DFT results

At the PBEsol level, tetragonal Ge₂Ni₂Np (P4/mmm) (uniaxially strained by +1.5% along [001], zero transverse strain) (remark: doubtful: the reference from which the result counts may be unsound) shows a strain-induced change in total energy of 1.018 meV/atom.
At the r²SCAN+D3(BJ) level, α-bismuth(III) telluride ([0001] axis strained uniaxially by +2.4%) shows an effective mass of electrons of 0.13 m_0. Experimentally, unstrained Bi2Te3 (tetradymite, R-3m) has an electron mass of 0.58 m_e (density-of-states).
According to HSE06, monoclinic Ba₂PbSrTe₄ (P2/m) (lattice parameters set to Ba₂SrCaTe₄ values) has a theoretical E_g (direct) of 2.604 eV.
At the TPSSh level, monoclinic C₈H₂₀AuF₆N₄P (C2/m) (at 1 gigapascals) (remark: doubtful: the k-points may have missed a band edge, or a crossing of bands) shows a theoretical E_g (direct) of 4.529 eV.
According to HSE06, monoclinic Cd₂SSe₃Sn (Cm) (Cm-ordered, unlike-pair fraction 50%) has a heat of formation of -0.5 eV/atom.
At the r²SCAN level, trigonal Se₁₀Sn₃V₂ (P3̄m1) (at 2 gigapascals) shows a DOS within ~0.4 eV of E_F of 0.386 states/eV per atom, a degree of spin polarisation around E_F of 72.97 % and a max. atomic spin moment m_s of 1.583 μ_B.
According to SevenNet-l3i5 (machine-learned potential), AlHf2NbO8 (I-4m2) (-0.8% biaxial strain in the (001) plane) has a strain-induced change in total energy of 1.708 meV/atom and a mean in-plane stress σ_∥ (positive = tensile) of -2.795 GPa.
According to r²SCAN, trigonal Au₅Bi₂CoGa₂ (P3m1) has a DOS within ~0.2 eV of E_F of 0.439 states/eV per atom.
At the r²SCAN-L level, hcp Ni (P63/mmc) (+3% uniaxial strain along [0001], other dimensions held) shows a magnetic moment per atom of 0.7 μ_B/atom. In experiments on unstrained Ni (Fm-3m), the saturation moment per atom is 0.606 μB (at absolute zero).
At the BEEF-vdW level, orthorhombic PbRb₂Sb₂ (Ibam) (remark: doubtful: the gap is so narrow that the bands may be inverted) shows a hole eff. mass (directional harmonic avg.) of 1.007 m_0.
At the PBEsol level, orthorhombic Co₂CuPt (Pmmm) shows a θ_D^el of 404.8 K.
At the rVV10 level, monoclinic C₂H₅N₃O₃ (Cc) (remark: doubtful) shows a hole eff. mass (directional harmonic avg.) of 3.406 m_0.
At the r²SCAN+rVV10 level, α-As2Te3 (C2/m) shows a theoretical E_gap of 0.5 eV. Experiment gives it a band gap of 1.0 eV (monoclinic, 0 K).
At the r²SCAN+SOC level, orthorhombic BiNbTi₂Zr₄ (Amm2) shows a heat of formation of 0.0 eV/atom.
At the PBEsol level, rhombohedral Al₄Fe₂Mn (R3̄m) (at 20 gigapascals) (remark: doubtful) shows a magnetic moment per atom of 0.0 μ_B/atom.
At the r²SCAN level, Ruddlesden–Popper Sr3Ti2O7 (I4/mmm) (-0.75% biaxial strain in the (100) plane) shows a cell volume per atom of 13 Å³/atom. Measurements on unstrained Sr3Ti2O7 (I4/mmm) find a volume of 12.92 Å³/atom (diffraction).
According to PBEsol, Ta5W3 (P4/mmm) has a cell volume per atom of 17 Å³/atom.
According to rev-vdW-DF2, tetragonal Br₄OTe (I4/m) has a cell volume per atom of 27 Å³/atom.
At the HSE06 level, monoclinic CdHgSe₃TeZn₂ (Pm) shows a theoretical E_g (direct) of 0.701 eV.
According to HSE06, tetragonal Mg₄Pd₃Pt₃Ta₂ (P4/mmm) has a cell volume per atom of 16 Å³/atom.
At the HSE06 level, WNi5Al4 (P4/mmm) (+3% biaxial strain in the (001) plane, other dimensions held) shows a DOS within ~0.2 eV of E_F of 0.440 states/eV per atom, a strain-induced change in total energy of 25.58 meV/atom and a mean in-plane stress σ_∥ (positive = tensile) of 10.66 GPa.
According to PET-OMat-S (machine-learned potential), V6MoFe (P4/mmm) has a C44 of 30.65 GPa, a ν_VRH of 0.389, a longitudinal wave speed c_L in a polycrystal of 6.026 km/s, a v_t (polycrystal) of 2.566 km/s and a θ_D^el of 365.2 K.
According to r²SCAN, rhombohedral NbNiO₃ (R3̄c) has an index of refraction n for 589 nm light of 2.112 and an index of refraction n for 193 nm light of 1.841.
At the rVV10 level, rhombohedral carbon oxysulfide (R3m) (biaxially strained by +1% in the (101̄0) plane) (remark: doubtful) shows a hole eff. mass (directional harmonic avg.) of 3.401 m_0.
According to HSE06+D3, triclinic C₁₇Fe₅O₁₆Pd (P1̄) has a cell volume per atom of 15 Å³/atom.
At the PBEsol level, monoclinic KPb₂Rb₃Zn₂ (Pm) (biaxially strained by -0.75% in the (001) plane) (remark: doubtful: the gap is so narrow that the bands may be inverted) shows a hole eff. mass (directional harmonic avg.) of 0.980 m_0.
At the RPA@r²SCAN level, SrCa3O4 (Pm-3m) shows a heat of formation of -3.1 eV/atom.
At the PET-OMat-S (machine-learned potential) level, monoclinic Au₂Ba₂SeTe₂ (C2/m) shows a compression modulus of 27 GPa.
According to PBEsol, orthorhombic AlCuSTe (I2₁2₁2₁) has an effective mass of electrons of 0.18 m_0.
According to SCAN, triclinic Ge₂HgO₅ (P1̄) has a theoretical E_gap of 1.4 eV.
At the HSE06+D3(BJ) level, triclinic C₁₆H₂₀S₂ (P1̄) shows a theoretical E_gap of 3.4 eV.
At the HSE06+D3(BJ) level, triclinic C₈H₂₆Al₂N₄ (P1̄) (at 6 gigapascals) shows an effective mass of electrons of 1.33 m_0.